DFT results

ε-GaTe, two-dimensional (2D) nanosheet, layer count 2
functional: r²SCAN+D3(BJ)
conduction band minimum below the vacuum level: 3.81 eV

Ta2O5, (010) thin film, thickness ≈ 13 Å
functional: DFT (PBEsol)
conduction band minimum below the vacuum level: 4.75 eV

SrZrO2 in R3m
functional: DFT (PBEsol)
V/N: 18.7 Å3/atom

NiCu2 in I4/mmm, (001) face, 15.8-Å-thick slab
functional: DFT (PBEsol)
work function φ: 4.76 eV

PdCd3 in Pm-3m
functional: DFT (PBEsol)
length of lattice vector a: 4.161 angstrom

Si2GeN4 in Imma, neutral Si vacancy (4-fold site), 28-atom cell, from the pure elements
functional: PBE+D3(BJ)
remark: doubtful: it includes the strain energy of another functional's geometry
formation enthalpy: 9.69 eV

NiCoO2 in R-3m, (11-20) face, 5.6-Å-thick slab
functional: DFT (PBEsol)
work function φ: 4.61 eV

TiSnGe2O8 in Cmmm, neutral oxygen vacancy defect (next to 2 Ge and 1 Ti), 24-site supercell
functional: DFT (PBEsol)
average nearest-neighbor outward relaxation at the defect site: 0.011 angstrom
max. displacement of host atoms: 0.160 angstrom

Pt3Se4Te2 in P3m1
functional: optB88-vdW
DOS within ~0.4 eV of EF: 0.286 states/eV per atom

TiGaCl6 in R3, two-dimensional (2D) nanosheet, 1L
functional: HSE06 hybrid DFT
conduction band minimum below the vacuum level: 4.86 eV

MgCd3ZnTe5 in R3m
functional: DFT (PBEsol)
bulk modulus: 42 GPa

Cu
functional: PET-OMat-S (machine-learned potential)
V/N: 11.8 Å3/atom
measured: volume 11.58 Å³/atom (diffraction)